Computed values

Compound & Symmetry & System & Method & Remark & Result & experiment \\
\hline
Ag1 Cu1 Sn1 & F4̄3m, no. 216 & - & PET-OMat-S (machine-learned potential) & - & longitudinal acoustic velocity (polycrystalline average) 3.587 km s⁻¹; transverse wave speed c_T in a polycrystalline solid 1.568 km s⁻¹; Debye temperature from elastic constants 194.9 K & - \\
zinc-blende ZnS & F4̄3m, no. 216 & +1.5% biaxial strain in the (001) plane & r2SCAN & - & hole effective mass (harmonic mean over directions) 0.397 m_0; E_strained − E_unstrained 2.354 meV per atom; mean in-plane stress σ_∥ (positive = tensile) 1.296 GPa & unstrained ZnS (zincblende, F-43m): hole mass 0.59 m_e (300 K) \\
Ta2Ag & P-3m1 & on the lattice of Mo2Ag & EAM (force field) & without LO-TO splitting & highest-frequency Γ mode without LO–TO splitting 189 cm⁻¹ & - \\
Cr1 V1 & Pm3̄m, no. 221 & - & PBEsol & - & theoretical density 7.173 g/cm3; ⟨d_NN⟩ 2.492 Å; average distance from V to its 8 nearest neighbors 2.492 Å; average distance from Cr to its 8 nearest neighbors 2.492 Å & - \\
N2 Sr2 Zn1 & I4/mmm, no. 139 & - & WC & - & theoretical min. direct gap 0.751 eV & - \\
211 MAX phase Nb₂AlC & - & at 4 GPa & PET-OMAD-S (machine-learned potential) & - & atomic volume 14.0 Å³ per atom & - \\
C3 Si2 Ti1 & I4̄m2, no. 119 & - & PBEsol & - & bulk elastic modulus 200 GPa & - \\
L12 MgAg3 & Pm-3m & - & PBEsol & - & unit-cell parameter a 4.079 Å; theoretical density 8.516 g/cm3; ⟨d_NN⟩ 2.884 Å; shortest Ag–neighbor distance in the first coordination shell 2.884 Å; longest Ag bond length in the first coordination shell 2.884 Å & a = 4.109 Å (diffraction) \\
alpha-GeTe & R3m & +3% biaxial strain in the (11-20) plane, other dimensions held & RPBE & - & E_strained − E_unstrained 8.792 meV per atom; mean in-plane stress σ_∥ (positive = tensile) 1.486 GPa & - \\
Cd1 Pb2 Te3 & P3̄m1, no. 164 & - & WC & - & atomic volume 31.5 Å³ per atom & - \\
zinc-blende cadmium sulfide & - & at 2 GPa & PBE & - & conduction-band effective mass 0.12 m_0 & CdS (P63mc) at ambient pressure: electron mass 0.2 m_e (at Γ) \\
Sr4S3O & Pm-3m & - & PBEsol & - & atomic volume 24.6 Å³ per atom & - \\
Li1 O2 Tl1 & I4₁/amd, no. 141 & on the lattice of LiScO2 & rev-vdW-DF2 & - & density of electronic states g(E) within roughly 0.2 eV on either side of the Fermi level 0.062 states/eV per atom & - \\
Al1 Mo1 Rh1 Ru1 & P4mm, no. 99 & - & r2SCAN+rVV10 & - & density of electronic states g(E) within roughly 0.2 eV on either side of the Fermi level 0.625 states/eV per atom; average band velocity magnitude at E_F 5.006 10⁵ m/s & - \\
cubic strontium fluoride & - & -2.4% biaxial strain in the (001) plane & PBEsol & - & E_strained − E_unstrained 8.937 meV per atom; mean in-plane stress σ_∥ (positive = tensile) -3.459 GPa & - \\
β-cristobalite silica & I4̄2d, no. 122 & at 2 GPa & PBEsol & without LO-TO splitting & highest-frequency Γ mode without LO–TO splitting 1081 cm⁻¹ & SiO2 (P42/mnm) at ambient pressure: highest zone-centre phonon 966.2 cm⁻¹ (Raman) \\
ruthenium dioxide & P4₂/mnm, no. 136 & +1.5% biaxial strain in the (001) plane & PBEsol & - & c-axis resistivity scaling figure of merit (ρ_0λ) 11.23 10⁻¹⁶ Ω m²; E_strained − E_unstrained 5.869 meV per atom; mean in-plane stress σ_∥ (positive = tensile) 5.868 GPa & - \\
rock-salt sodium fluoride & - & -3% uniaxial strain along [110] & PBE & - & hole effective mass (harmonic mean over directions) 2.422 m_0; E_strained − E_unstrained 2.630 meV per atom; uniaxial stress σ (positive in tension) -2.212 GPa & - \\
MoSi2-type Hf2Cu & I4/mmm & - & LDA & - & density of electronic states g(E) within roughly 0.2 eV on either side of the Fermi level 0.490 states/eV per atom; average band velocity magnitude at E_F 4.447 10⁵ m/s & - \\
CuAu-ordered GaAlAs2 & P-4m2 & - & GFN1-xTB (tight binding) & - & atomic volume 22.8 Å³ per atom & - \\
antiperovskite Ca₃NSb & - & -0.8% uniaxial strain along [001] & PBEsol & doubtful: the gap is so narrow that the bands may be inverted & conduction-band effective mass 0.14 m_0 & - \\
B1 barium sulfide & - & - & PBEsol & - & atomic volume 31.9 Å³ per atom & volume 32.58 Å³/atom (diffraction) \\
In2 N3 Sc1 & P3̄m1, no. 164 & - & PBEsol & - & theoretical density 7.279 g/cm3; ⟨d_NN⟩ 2.280 Å; unit-cell parameter a 3.257 Å; lattice parameter c 7.863 Å; average distance from the Sc site to its 6 nearest neighbors 2.245 Å & - \\
rock-salt lutetium monosulfide & - & - & PBEsol & doubtful & bulk resistivity at room temperature 21.1 μΩ cm & - \\
rock-salt MgS & Fm-3m & +3% uniaxial strain along [110] & r2SCAN & - & E_strained − E_unstrained 6.537 meV per atom; uniaxial stress σ (positive in tension) 3.902 GPa & - \\
Ag1 Sn3 & I4/mmm, no. 139 & - & PBE & - & theoretical energy band gap 0.00 eV & - \\
calcite CaCO3 & R-3c & +1.5% uniaxial strain along [0001] & PET-OMAD-S (machine-learned potential) & - & E_strained − E_unstrained 0.459 meV per atom; uniaxial stress σ (positive in tension) 0.844 GPa & - \\
gallium arsenide & - & - & r2SCAN & - & atomic volume 22.7 Å³ per atom & volume 22.59 Å³/atom (diffraction) \\
indium nitride & - & - & PBEsol & - & elastic tensor component C44 47.80 GPa; Poisson's ratio from the Hill-averaged bulk and shear moduli 0.324; calculated Vickers hardness (empirical relation) 8.146 GPa; longitudinal acoustic velocity (polycrystalline average) 5.476 km s⁻¹; transverse wave speed c_T in a polycrystalline solid 2.796 km s⁻¹; Debye temperature from elastic constants 374.1 K & Knoop hardness 1140 kgf/mm², or 11.18 GPa (wurtzite), Debye temperature 660 K (wurtzite, calorimetric, calorimetry); InN (P63mc): C44 55 GPa (film, grazing-incidence inelastic x-ray scattering) \\
face-centered cubic zirconium & - & - & PBE & - & density of electronic states g(E) within roughly 0.2 eV on either side of the Fermi level 1.519 states/eV per atom; average band velocity magnitude at E_F 4.779 10⁵ m/s; polarization-averaged intraband plasma energy 6.569 eV; orientationally averaged ρλ figure of merit 5.901 10⁻¹⁶ Ω m²; E − E_hcp 39.45 meV per atom & - \\
C2 Hf2 N1 Ti1 & P3̄m1, no. 164 & - & PBEsol & without LO-TO splitting & highest-frequency Γ mode without LO–TO splitting 668 cm⁻¹ & - \\
F3 Li1 Na2 & Immm, no. 71 & - & PW91 & - & conduction-band effective mass 0.63 m_0 & - \\